With r²SCAN, we obtain for Cr_Si (site 5 of 5) in 15R-carborundum (R3m) (1 in 35) a lattice parameter a of 3.083 Å, a unit cell dimension c of 37.82 Å, a mean dopant–neighbour distance over the 4 closest atoms of 1.950 Å and a relative variation of the volume per atom of 0.405 %.
Calculations on Li_Pd in palladium (Fm-3m) (1 in 27) with r²SCAN yield a lattice parameter a of 3.898 Å, a mean dopant–neighbour distance over the 12 closest atoms of 2.727 Å and a relative variation of the volume per atom of -0.661 %.
Calculations on Ta4CdC2As (Amm2) with r²SCAN yield a lattice parameter a of 13.09 Å, a unit-cell parameter b of 3.250 Å, a unit cell dimension c of 5.627 Å, a D_calc of 12.97 g/cm³, an average distance from each atom to its closest neighbor of 2.353 Å and an average distance from As to its 6 nearest neighbors of 2.628 Å.
With r²SCAN, we obtain for Se substituting for Bi (8-fold site) in Ba2ZnBi2 (Cmc21) (1 in 12) a lattice parameter a of 4.875 Å, a unit-cell parameter b of 18.50 Å, a unit cell dimension c of 8.547 Å, a mean dopant–neighbour distance over the 2 closest atoms of 3.336 Å and a relative variation of the volume per atom of -0.159 %.
Calculations on CdHgSiSe4 (I-4) with HSE yield a lattice parameter a of 8.069 Å, a unit-cell parameter b of 11.48 Å, a unit cell dimension c of 5.705 Å, a D_calc of 5.839 g/cm³, an average distance from each atom to its closest neighbor of 2.401 Å and an average distance from Si to its 4 nearest neighbors of 2.289 Å.
Calculations on Ga2AlPAs2 (Imm2) (under -1% of biaxial strain in the (010) plane ({100} on the underlying tetragonal axes)) with GGA-PBEsol yield a lattice parameter a of 3.921 Å, a unit-cell parameter b of 3.985 Å and a unit cell dimension c of 16.57 Å.
With GGA-PBEsol, we obtain for a (110)-oriented film of Mg4In3Ga2 intermetallic (about 8 Å thick (on the ordered crystal's own axes)) a lattice parameter a of 5.314 Å, a unit-cell parameter b of 9.376 Å, an average distance from each atom to its closest neighbor of 2.830 Å and a distance between the outermost atomic planes of 6.709 Å.
Calculations on Y substituting for La in LaPtBN (P4/nmm) (1 in 8) with r²SCAN yield a lattice parameter a of 3.821 Å, a unit cell dimension c of 7.833 Å, a mean dopant–neighbour distance over the 5 closest atoms of 2.561 Å and a relative variation of the volume per atom of -1.200 %.
Calculations on RhPd2In6 intermetallic (P-3m1) with r²SCAN yield a lattice parameter a of 4.541 Å, a unit cell dimension c of 10.85 Å, a D_calc of 8.610 g/cm³, an average distance from each atom to its closest neighbor of 2.735 Å and a minimum atomic pair distance r_min of 2.699 Å.
Calculations on Ga6Al9As2P10Sb3 (C2) (middle pair) with HSE yield a lattice parameter a of 5.634 Å, a unit-cell parameter b of 28.16 Å, a unit cell dimension c of 8.907 Å and a shortest As–As distance of 5.388 Å.
Calculations on Cu substituting for Zn in MgHgZn2Se4 (I-42m) (1 in 8) with r²SCAN yield a lattice parameter a of 5.782 Å, a unit cell dimension c of 11.96 Å, a mean dopant–neighbour distance over the 4 closest atoms of 2.419 Å and a relative variation of the volume per atom of -0.657 %.
Calculations on calcium palladium gallium silicide (Ca2Pd4Ga3Si) (P-4m2) with r²SCAN yield a lattice parameter a of 4.128 Å and a unit cell dimension c of 10.79 Å.
With r²SCAN, we obtain for Ti3TaRu4 (P4/mmm) a lattice parameter a of 3.089 Å and a unit cell dimension c of 12.36 Å.
With HSE, we obtain for Sn_Ga (site 1 of 2) in barium gallate (Cc) (1 in 8) a lattice parameter a of 7.442 Å, a unit-cell parameter b of 13.68 Å, a unit cell dimension c of 5.922 Å, a mean dopant–neighbour distance over the 4 closest atoms of 2.062 Å and a relative variation of the volume per atom of 2.036 %.
With r²SCAN, we obtain for Al_Si (site 1 of 2) in ordered MoCoGe0.25Si0.75 (C2) (1 in 9) a lattice parameter a of 4.828 Å, a unit-cell parameter b of 8.226 Å, a unit cell dimension c of 7.442 Å, a mean dopant–neighbour distance over the 12 closest atoms of 2.555 Å and a relative variation of the volume per atom of 0.474 %.
Calculations on Cd_Cu in lanthanum copper sulfide (LaCuS2) (P21/c) (25% Cd) with r²SCAN yield a lattice parameter a of 6.580 Å, a unit-cell parameter b of 7.464 Å, a unit cell dimension c of 7.248 Å, a mean dopant–neighbour distance over the 5 closest atoms of 2.693 Å and a relative variation of the volume per atom of 6.020 %.
Calculations on Sn_Ti (site 2 of 2) in zirconium titanium niobium nitride (Zr2Ti4NbN7) (R-3m) (25% Sn) with r²SCAN yield a lattice parameter a of 3.118 Å, a unit cell dimension c of 58.90 Å, a mean dopant–neighbour distance over the 6 closest atoms of 3.013 Å and a relative variation of the volume per atom of 13.53 %.
With GGA-PBEsol, we obtain for In_Ta in tantalum tetratelluride (C2/c) (1 in 6) a lattice parameter a of 9.241 Å, a unit-cell parameter b of 9.199 Å, a unit cell dimension c of 6.943 Å, a mean dopant–neighbour distance over the 8 closest atoms of 3.056 Å and a relative variation of the volume per atom of 2.577 %.
Calculations on Mg2Sc3MnS8 (R-3m) with r²SCAN yield a lattice parameter a of 7.494 Å and a unit cell dimension c of 18.22 Å.
Calculations on Nb_Zn in ilmenite-type zinc tin trioxide (1 in 8) with r²SCAN yield a lattice parameter a of 5.357 Å, a unit cell dimension c of 14.28 Å, a mean dopant–neighbour distance over the 6 closest atoms of 2.022 Å and a relative variation of the volume per atom of 3.803 %.
With r²SCAN, we obtain for W3B (Cmcm) a lattice parameter a of 3.126 Å, a unit-cell parameter b of 9.226 Å, a unit cell dimension c of 7.385 Å, a D_calc of 17.54 g/cm³, an average distance from each atom to its closest neighbor of 2.326 Å and a minimum atomic pair distance r_min of 2.306 Å.
Calculations on Li_Pd in CaYRhPd intermetallic (F-43m) (1 in 8) with r²SCAN yield a lattice parameter a of 6.909 Å, a mean dopant–neighbour distance over the 8 closest atoms of 3.048 Å and a relative variation of the volume per atom of 0.739 %.
With r²SCAN, we obtain for CaAu8Al4 intermetallic (C2/m) a lattice parameter a of 10.64 Å, a unit-cell parameter b of 9.077 Å and a unit cell dimension c of 5.573 Å.
Calculations on Hf_Zr in zirconium tin oxide (Zr3SnO8) (P-43m) (1 in 12) with r²SCAN yield a lattice parameter a of 5.126 Å, a mean dopant–neighbour distance over the 8 closest atoms of 2.210 Å and a relative variation of the volume per atom of -0.147 %.
Calculations on Ag5PO4Te (P4/nmm) with r²SCAN yield a lattice parameter a of 6.988 Å and a unit cell dimension c of 7.383 Å.
Calculations on Au_Rh (6-fold site) in ytterbium rhodium antimonide (Yb4Rh7Sb6) (Im-3m) (1 in 14) with r²SCAN yield a lattice parameter a of 8.777 Å, a mean dopant–neighbour distance over the 6 closest atoms of 2.874 Å and a relative variation of the volume per atom of 2.021 %.
Calculations on Al_Zn in strontium zinc phosphide (SrZn2P2) (P-3m1) (1 in 12) with r²SCAN yield a lattice parameter a of 4.094 Å, a unit cell dimension c of 7.084 Å, a mean dopant–neighbour distance over the 4 closest atoms of 2.410 Å and a relative variation of the volume per atom of 0.258 %.
Calculations on CuPd7Ag10 intermetallic (Cm) (middle pair) with r²SCAN yield a lattice parameter a of 16.93 Å, a unit-cell parameter b of 8.018 Å, a unit cell dimension c of 8.888 Å and a shortest Cu–Cu distance of 4.043 Å.
With r²SCAN, we obtain for BiSeI (Pnma) a lattice parameter a of 8.962 Å, a unit-cell parameter b of 4.259 Å, a unit cell dimension c of 11.03 Å, a D_calc of 6.548 g/cm³, an average distance from each atom to its closest neighbor of 2.889 Å and a minimum atomic pair distance r_min of 2.718 Å. Experimentally, it has a = 8.707, b = 4.22, c = 10.584 Å (on the paper's own axes) and a density of 7.16 g/cm³ (298 K, X-ray).
Calculations on Ag2Cu2In intermetallic (R-3m) with r²SCAN yield a lattice parameter a of 2.928 Å, a unit cell dimension c of 33.30 Å, a D_calc of 9.223 g/cm³, an average distance from each atom to its closest neighbor of 2.643 Å and a minimum atomic pair distance r_min of 2.462 Å.
Calculations on indium telluride (In3Te2) (C2/m) with GGA-PBEsol yield a lattice parameter a of 7.494 Å, a unit-cell parameter b of 4.346 Å, a unit cell dimension c of 9.465 Å, a D_calc of 6.695 g/cm³, an average distance from each atom to its closest neighbor of 3.057 Å and an average distance from Te to its 6 nearest neighbors of 3.089 Å.
Calculations on a (0001)-oriented film of CrAl3 intermetallic (about 9 Å thick) with GGA-PBEsol yield a lattice parameter a of 5.413 Å, an average distance from each atom to its closest neighbor of 2.619 Å and a distance between the outermost atomic planes of 7.025 Å.